crystal & symmetry & case & experiment & functional & remark & highest zone-center phonon [cm⁻¹] \\
\hline
In$_3$Al$_2$P$_2$Sb$_3$ & R3m & +3% [1$\bar{1}$00] uniaxial strain & - & PET-OMat-S (machine-learned potential) & without LO-TO splitting & 399 \\
In$_2$B$_3$As$_4$Sb & Cm & - & - & DFT (r2SCAN) & without LO-TO splitting & 610 \\
Ti$_3$Pt$_4$ & I4/mmm & ε = +1.6% along [100], all other strain components zero & - & DFT (PBEsol) & without LO-TO splitting & 264 \\
YAlPAs & R3m & - & - & DFT (r2SCAN) & without LO-TO splitting & 425 \\
In$_2$IBr & P$\bar{1}$ & - & - & rVV10 & without LO-TO splitting & 168 \\
WMo$_3$Te$_8$ & Imm2 & under biaxial strain of +1.5% in the (010) plane & - & rVV10 & without LO-TO splitting & 268 \\
Ge3Si3C2 & Pmm2 & at 1.5 GPa & - & GFN1-xTB (tight binding) & without LO-TO splitting & 521 \\
Sr$_2$CuO$_4$ & I4/mmm & - & - & PET-MAD-S 1.6 (machine-learned potential) & without LO-TO splitting & 561 \\
Rb$_2$P$_2$SO$_5$ & Imm2 & lattice parameters set to Cs$_2$P$_2$SO$_5$ values & - & DFT (r2SCAN) & without LO-TO splitting & 1251 \\
N2SeS2O2 & C2/c & at 1 GPa & - & PET-OMat-S+D3(BJ) (machine-learned potential) & without LO-TO splitting & 1116 \\
InGa$_2$AlAs$_4$ & Amm2 & -2% [100] uniaxial strain & - & DFT (r2SCAN) & without LO-TO splitting & 358 \\
AgBiF4 & I41/amd & +1.6% biaxial strain in the (001) plane & - & hybrid DFT (HSE06) & without LO-TO splitting & 415 \\
CaSnI$_4$ & C2/m & - & - & rVV10 & without LO-TO splitting & 186 \\
zinc-blende InSb & F-43m & +4.5% biaxial strain in the (111) plane & unstrained InSb (zinc blende, F-43m): highest zone-centre phonon = 180 cm⁻¹ (Raman spectroscopy) & DFT (PBEsol) & without LO-TO splitting & 164 \\
Cd$_2$Be$_3$S$_3$Se$_2$ & Imm2 & - & - & PET-OMAD-S (machine-learned potential) & without LO-TO splitting & 570 \\
HgHf$_2$Ti & P4/mmm & - & - & hybrid DFT (HSE06) & without LO-TO splitting & 229 \\